First-principles data

At the DFT-r2SCAN level, Ti₂Ta₂NbC₅ (titanium tantalum niobium carbide) in R3m (remark: with spin-orbit coupling) shows a formation energy with respect to competing phases of 41 meV/atom. Experiment gives LiCa4B3N6 (Im-3m) a volume of 12.86 Å³/atom (diffraction). At the DFT-r2SCAN level, LiCa4B3N6 in Im-3m shows an atomic volume of 12.7 Å3/atom. Measurements on Zr3Si2 (P4/mbm) find a formation enthalpy of -92 kcal/mol (tetragonal). According to revTPSS, Zr₃Si₂ (zirconium silicide) in P4/mbm has an enthalpy of formation of -1.00 eV/atom. According to DFT-r2SCAN, Y₁₂Co₆Ge (yttrium cobalt germanide) in Im3̄ has a net magnetic moment μ of 0.03 Bohr magnetons per atom.